Calculated properties

## FePt (R-3m)
DFT (PBEsol) results
magnetic moment per atom: 1.6 Bohr magnetons per atom
measured: FePt (L1_0, P4/mmm): saturation moment per atom 1.7 μB (approximate value, magnetometry)

## L12 Fe3Pt (Pm-3m)
DFT (PBEsol) results
magnetic moment per atom: 2.1 Bohr magnetons per atom
measured: saturation moment per atom 2.2 μB (Cu3Au (L1_2) type, ordered, extrapolated to 0 K, magnetization)

## Fe3Sn (Fm-3m)
LAK results
magnetic moment per atom: 1.9 Bohr magnetons per atom
measured: Fe3Sn (P63/mmc): net moment 1.7 μB/atom (at 2 K, by SQUID magnetometry, on a single crystal)

## GeMo2PbTe6 (R3), (0001) biaxial strain, ε = +2%
rev-vdW-DF2 results
magnetic moment per atom: 0.4 Bohr magnetons per atom

## half-Heusler BiDyPt, (001) biaxial strain, ε = -0.75%
DFT (PBE) results
magnetic moment per atom: 1.6 Bohr magnetons per atom

## FeGeO3 (C2/c), (001) biaxial strain, ε = +3%
DFT (PBE) results
magnetic moment per atom: 0.8 Bohr magnetons per atom

## rhombohedral O3V2, [11-20], [1-100] shear strain component = +3%
DFT (PBEsol) results
magnetic moment per atom: 0.4 Bohr magnetons per atom

## LiMnOS (P3m1)
r2SCAN meta-GGA results
remark: doubtful: the result may owe much to the strain of another method's geometry
magnetic moment per atom: 0.8 Bohr magnetons per atom